We ran MS2 on tetragonal InRuSc₂ (P4/mmm, No. 123) (under 3 GPa) and found that its average volume per atom is 19 Å³ per atom. Experimentally, InRuSc2 (P4/mmm) at ambient pressure has a volume of 19.23 Å³/atom (293 K, diffraction).